Computed values

Zr5SiN8 (R-3m), at 10 GPa by PBEsol → theoretical min. direct gap 0.713 eV
SiGeC2 (P-6m2, no. 187) by HSE06 → theoretical min. direct gap 2.129 eV
h-ScN (P63/mmc) by PBEsol0 → theoretical min. direct gap 2.993 eV; vs observed: ScN (rock-salt, Fm-3m): smallest direct gap 2.1 eV
Pb2ZrTiO6 (P4mm, no. 99), +2.25% uniaxial strain along [110] by PBEsol → theoretical min. direct gap 2.809 eV
Cd2Zn2S3Se (Pmm2, no. 25) by LDA → theoretical min. direct gap 1.041 eV
KLaHfPbO6 (F-43m, no. 216) by BLYP → theoretical min. direct gap 2.796 eV
GaAlO3 (Cm, no. 8), +1.6% biaxial strain in the (001) plane by HSE06@PBE → theoretical min. direct gap 4.615 eV; vs observed: GaAlO3 (alloy, R-3c): band gap 6.45 eV (film, XPS energy-loss onset)
Ga3AlAs4 (P3m1) by PBEsol → theoretical min. direct gap 0.575 eV; vs observed: Ga0.75Al0.25As (alloy, F-43m): band gap 1.81 eV (film, 300 K, direct, reflectivity)
Cd3SeTe2 (P3m1, no. 156), at 3 GPa by PBEsol+D3(BJ) → theoretical min. direct gap 0.368 eV
AgVO3 (Fd-3m, no. 227), on the lattice of AgTaO3 by HSE06 → theoretical min. direct gap 2.104 eV
w-BAs by r2SCAN → theoretical min. direct gap 2.430 eV; vs observed: BAs (F-43m): smallest direct gap 4.12 eV (298 K, ellipsometry)
GaInN2 (P3m1, no. 156) by optB88-vdW (remark: doubtful: the gap is so narrow that the bands may be crossed or inverted) → theoretical min. direct gap 0.106 eV; vs observed: In0.5Ga0.5N (alloy, wurtzite, P63mc): band gap 1.75 eV (film, 295 K, optical absorption)
InGa2AlAs4 (Cm), +0.75% uniaxial strain along [001] by HSE06 → theoretical min. direct gap 1.487 eV
tetragonal BaO2 (I4/mmm), +3.6% shear strain between [001] and [100] by PBE0@PBE → theoretical min. direct gap 4.742 eV
cubic perovskite BaTiO3, +1.5% biaxial strain in the (110) plane by GW (G0W0 from PBE) → theoretical min. direct gap 2.956 eV; vs observed: unstrained BaTiO3 (Pm-3m): band gap 3.41 eV (thermal gap from high-temperature equilibrium conductivity (above 600 C), conductivity minimum vs PO2)
Sc4InN5 (I4/m, no. 87), -2.4% biaxial strain in the (100) plane by HSE03 → theoretical min. direct gap 2.429 eV